Simulation summary

Calculations on Pd3HgPbSe2 (palladium mercury lead selenide) [R-3m] with r²SCAN yield a net magnetization of 0.00 μ_B/atom.

With r²SCAN, we obtain for UPt2Ga [P63/mmc] a max. atomic moment of 2.05 μB, a saturation magnetic polarisation J_s of 0.00 T, a magnitude of the spin polarisation P at the Fermi energy of 0.00 % and an energetic preference for ferromagnetism over the lowest-lying alternative ordering of -31 meV per magnetic atom.

With the study of a defect (r2SCAN, against HSE06's band edges), we obtain for the Zn_Al defect in AlInCu2SeS3 [P1] a defect formation energy at mid-gap under the most favorable growth conditions of -0.07 eV and an E_form (lowest-energy defect site, midgap E_F, growth conditions favouring the defect) of -0.07 eV.

Calculations on ReO2F3 [Cmce] with r2SCAN+rVV10 yield a theoretical band-gap energy of 3.97 eV.

Calculations on GaS [R-3m] with r2SCAN+rVV10 yield a theoretical band-gap energy of 1.94 eV. Experimentally, GaS (3-layer polytype, R-3m) has a band gap of 2.55 eV (film, room-temperature photoluminescence).

With PBEsol, we obtain for Sc2HfN3 [P-3m1] a surface energy for the energetically favored orientation and termination of 1.52 J/m² and a work function ϕ of the energetically favoured termination of the easiest-to-form crystal face of 2.33 eV.

With r²SCAN, we obtain for a Sc2OSe2(010) slab [C2/m] (remark: about 1.2 eV more on a face of like energy) an ionization potential (semilocal DFT) of 4.95 eV and an EA (semi-local DFT) of 3.54 eV.

With r2SCAN+rVV10, we obtain for Hg3CdTe4 [P-43m] a formation enthalpy of -0.25 eV/atom.